First-principles data

MgCrN2 (R-3m) by r2SCAN+rVV10 => maximum local moment m$_{max}$ 1.87 μB, magnetic polarization J 0.64 T, magnitude of the spin polarisation P at the Fermi energy 100 %, energy gain of the FM state over the most stable alternative spin configuration 7 meV per magnetic atom
1T-CrSe$_{2}$ by vdW-DF-cx => maximum local moment m$_{max}$ 2.09 μB, magnetic polarization J 0.00 T, magnitude of the spin polarisation P at the Fermi energy 0.00 %, energy gain of the FM state over the most stable alternative spin configuration -11 meV per magnetic atom
Sn$_{3}$CuTi$_{5}$ (P6$_{3}$/mcm) by r²SCAN => maximum local moment m$_{max}$ 0.65 μB, magnetic polarization J 0.17 T, magnitude of the spin polarisation P at the Fermi energy 9 %, energy gain of the FM state over the most stable alternative spin configuration 17 meV per magnetic atom
V$_{2}$SiO$_{5}$ (Fddd) by r²SCAN => maximum local moment m$_{max}$ 1.43 μB, magnetic polarization J 0.00 T, energy gain of the FM state over the most stable alternative spin configuration -73 meV per magnetic atom
β-VO$_{5}$S (Pnma) by r2SCAN+U => maximum local moment m$_{max}$ 0.74 μB, magnetic polarization J 0.00 T, energy gain of the FM state over the most stable alternative spin configuration -3 meV per magnetic atom
InYEu (P6$_{3}$/mmc) by r²SCAN => maximum local moment m$_{max}$ 6.99 μB, magnetic polarization J 0.93 T, magnitude of the spin polarisation P at the Fermi energy 35 %, energy gain of the FM state over the most stable alternative spin configuration 14 meV per magnetic atom
MnB11S12O54 (P1) by r2SCAN+rVV10 (remark: the magnetic order is undecided) => maximum local moment m$_{max}$ 3.07 μB, magnetic polarization J 0.06 T, energy gain of the FM state over the most stable alternative spin configuration 0.0 meV per magnetic atom
TaGdO$_{4}$ (I4$_{1}$/a) by r²SCAN => maximum local moment m$_{max}$ 6.89 μB, magnetic polarization J 0.00 T, energy gain of the FM state over the most stable alternative spin configuration -1 meV per magnetic atom; vs measured: TaGdO4 (C2/c): saturation moment per atom = 1.147 μB (powder, saturating magnetisation at 2 K and 9 T)
Pr6Zn5 (I4/mmm) by r²SCAN (remark: 4f moments left out; the magnetic order is undecided) => maximum local moment m$_{max}$ 0.13 μB, magnetic polarization J 0.03 T, magnitude of the spin polarisation P at the Fermi energy 4 %, energy gain of the FM state over the most stable alternative spin configuration 3 meV per magnetic atom
Pt$_{7}$Mn (Fm$\bar{3}$m) by r2SCAN+rVV10 => maximum local moment m$_{max}$ 4.18 μB, magnetic polarization J 0.00 T, magnitude of the spin polarisation P at the Fermi energy 0.00 %, energy gain of the FM state over the most stable alternative spin configuration -51 meV per magnetic atom
Ag$_{2}$CuY$_{6}$ (P$\bar{6}$2m) by r2SCAN+rVV10 => maximum local moment m$_{max}$ 0.20 μB, magnetic polarization J 0.14 T, magnitude of the spin polarisation P at the Fermi energy 1 %, energy gain of the FM state over the most stable alternative spin configuration 9.6 meV per magnetic atom
Fe17Ni12 (I-43m) by r²SCAN => maximum local moment m$_{max}$ 3.16 μB, magnetic polarization J 2.02 T, magnitude of the spin polarisation P at the Fermi energy 63 %, energy gain of the FM state over the most stable alternative spin configuration 32 meV per magnetic atom